First-principles data

When half-Heusler LiGaSi is calculated with r²SCAN, the unit-cell edge length a is 5.830 angstrom, the density ρ is 3.512 g/cc, the ⟨dNN⟩ is 2.524 angstrom and the minimum nearest-neighbour distance is 2.524 angstrom. Experiment gives LiGaSi (F-43m) a = 6.091 Å (diffraction).
We ran HSE on Bi at the Ge position in CaGeP2O8 (space group C2/c, No. 15) (substituted fraction x = 1/4) and found that its unit-cell edge length a is 16.15 angstrom, its cell length b is 5.159 angstrom, its unit-cell parameter c is 7.942 angstrom, its average distance from the impurity site to the 6 nearest atoms is 2.178 angstrom and its relative change in volume per atom is 4.567 %.
When SrRh2Zn2 intermetallic (space group Fmmm, No. 69) is calculated with r²SCAN, the unit-cell edge length a is 6.012 angstrom, the cell length b is 6.022 angstrom and the unit-cell parameter c is 20.86 angstrom.
When Ge at the Sn position (site 1 of 2) in tin silicide (Sn3Si5) (space group I-42m, No. 121) (substituted fraction x = 1/15) is calculated with r²SCAN, the unit-cell edge length a is 5.843 angstrom, the unit-cell parameter c is 11.66 angstrom, the average distance from the impurity site to the 4 nearest atoms is 2.433 angstrom and the relative change in volume per atom is -1.210 %.
When niobium molybdenum telluride (Nb2MoTe6) (space group C2/m, No. 12) is calculated with r2SCAN+D3(BJ), the unit-cell edge length a is 17.54 angstrom, the cell length b is 3.635 angstrom, the unit-cell parameter c is 8.066 angstrom, the density ρ is 7.264 g/cc, the ⟨dNN⟩ is 2.722 angstrom and the conventional unit-cell parameter β is 111.4 °.
We ran r²SCAN on P substituting for As (8-fold site) in Ca6As3O2 (space group Fmmm) (1 in 9) and found that its unit-cell edge length a is 6.469 angstrom, its cell length b is 6.470 angstrom, its unit-cell parameter c is 23.40 angstrom, its average distance from the impurity site to the 8 nearest atoms is 2.967 angstrom and its relative change in volume per atom is -0.570 %.
We ran r²SCAN on Pb at the Al position in In3AlPAs3 (space group Pm, No. 6) (substituted fraction x = 1/4) and found that its unit-cell edge length a is 7.341 angstrom, its cell length b is 4.254 angstrom, its unit-cell parameter c is 7.346 angstrom, its average distance from the impurity site to the 4 nearest atoms is 2.789 angstrom and its relative change in volume per atom is 2.822 %.
When indium aluminum antimonide (InAl9Sb10) (space group P1, No. 1) is calculated with r²SCAN, the unit-cell edge length a is 4.403 angstrom, the cell length b is 7.608 angstrom and the unit-cell parameter c is 18.08 angstrom.
We ran r²SCAN on Ag at the Pt position in platinum palladium silicide (Pt2PdSi4) (space group R-3m, No. 166) (substituted fraction x = 1/8) and found that its unit-cell edge length a is 3.865 angstrom, its unit-cell parameter c is 26.05 angstrom, its average distance from the impurity site to the 8 nearest atoms is 2.581 angstrom and its relative change in volume per atom is 0.824 %.
When Mo substituting for Nb in HfNb2C2 (space group C2/m) (1 in 14) is calculated with r²SCAN, the unit-cell edge length a is 5.413 angstrom, the cell length b is 9.867 angstrom, the unit-cell parameter c is 3.218 angstrom, the average distance from the impurity site to the 4 nearest atoms is 2.151 angstrom and the relative change in volume per atom is -0.538 %.
We ran r²SCAN on Ni at the Zn position in zirconium zinc nitride (Zr4ZnN3) (space group P6_3/mmc, No. 194) (substituted fraction x = 1/6) and found that its unit-cell edge length a is 3.256 angstrom, its unit-cell parameter c is 24.43 angstrom, its average distance from the impurity site to the 12 nearest atoms is 3.051 angstrom and its relative change in volume per atom is -0.738 %.
When platinum gallium oxide (Pt3GaO8) (space group R-3m, No. 166) is calculated with r2SCAN+D3(BJ), the unit-cell edge length a is 6.151 angstrom and the unit-cell parameter c is 12.84 angstrom.
We ran r²SCAN on Be at the Ge position in rutile germania (space group P4_2/mnm, No. 136) (substituted fraction x = 1/16) and found that its unit-cell edge length a is 4.406 angstrom, its unit-cell parameter c is 2.858 angstrom, its average distance from the impurity site to the 6 nearest atoms is 1.859 angstrom and its relative change in volume per atom is -0.621 %.
We ran GGA-PBEsol on a (110) slab of Zr3Ag5 intermetallic (around 7 Å in thickness) and found that its unit-cell edge length a is 4.705 angstrom, its cell length b is 13.54 angstrom, its ⟨dNN⟩ is 2.837 angstrom and its geometric thickness (center to center of the outermost atoms) is 4.711 angstrom.
When Ru2RhCo5 intermetallic (space group P3m1, No. 156) is calculated with r²SCAN, the unit-cell edge length a is 2.604 angstrom and the unit-cell parameter c is 16.35 angstrom.
We ran r²SCAN on Te substituting for Br in RbMgSbBr6 (space group P312) (5.56% Te) and found that its unit-cell edge length a is 7.178 angstrom, its unit-cell parameter c is 7.719 angstrom, its average distance from the impurity site to the 2 nearest atoms is 2.915 angstrom and its relative change in volume per atom is 1.518 %.
We ran HSE on titanium manganese oxide (TiMnO4) (space group P2_1/c, No. 14) and found that its unit-cell edge length a is 5.339 angstrom, its cell length b is 4.486 angstrom and its unit-cell parameter c is 5.324 angstrom.
We ran r²SCAN on rubidium molybdenum selenide (RbMo3Se3) (space group P6_3/m, No. 176) and found that its unit-cell edge length a is 9.424 angstrom, its unit-cell parameter c is 4.495 angstrom, its density ρ is 5.862 g/cc, its ⟨dNN⟩ is 2.768 angstrom and its minimum nearest-neighbour distance is 2.628 angstrom. In experiments on it, a = 9.257, c = 4.487 Å (hexagonal quasi-1D chain structure, X-ray diffraction).
When magnesium mercury telluride (Mg2HgTe3) (space group Cc, No. 9) is calculated with r²SCAN, the unit-cell edge length a is 7.955 angstrom, the cell length b is 13.77 angstrom, the unit-cell parameter c is 7.974 angstrom and the conventional unit-cell parameter β is 109.6 °.
We ran GGA-PBEsol on Sn at the Ge position (3-fold site) in lanthanum platinum germanide (LaPtGe2) (space group P2_1/m, No. 11) (substituted fraction x = 1/16) and found that its unit-cell edge length a is 4.373 angstrom, its cell length b is 4.431 angstrom, its unit-cell parameter c is 8.912 angstrom, its average distance from the impurity site to the 3 nearest atoms is 2.627 angstrom and its relative change in volume per atom is 1.302 %.
We ran r²SCAN on Si at the P position in chalcopyrite cadmium germanium phosphide (space group I-42d, No. 122) (substituted fraction x = 1/16) and found that its unit-cell edge length a is 5.772 angstrom, its unit-cell parameter c is 10.85 angstrom, its average distance from the impurity site to the 4 nearest atoms is 2.490 angstrom and its relative change in volume per atom is 0.558 %.
When radium beryllium phosphide (RaBe2P2) (space group I4/mmm, No. 139) is calculated with HSE, the unit-cell edge length a is 3.780 angstrom, the unit-cell parameter c is 13.05 angstrom, the density ρ is 5.450 g/cc, the ⟨dNN⟩ is 2.474 angstrom and the minimum nearest-neighbour distance is 2.252 angstrom.
When tantalum rhodium carbide (Ta2RhC) (space group R-3m, No. 166) is calculated with r²SCAN, the unit-cell edge length a is 3.066 angstrom and the unit-cell parameter c is 20.36 angstrom.
When Nb at the Al position (next to 8 Al and 4 Ti) in HfGa2-type TiAl2 (substituted fraction x = 1/16) is calculated with r²SCAN, the unit-cell edge length a is 3.975 angstrom, the unit-cell parameter c is 24.18 angstrom, the average distance from the impurity site to the 12 nearest atoms is 2.813 angstrom and the relative change in volume per atom is 1.327 %.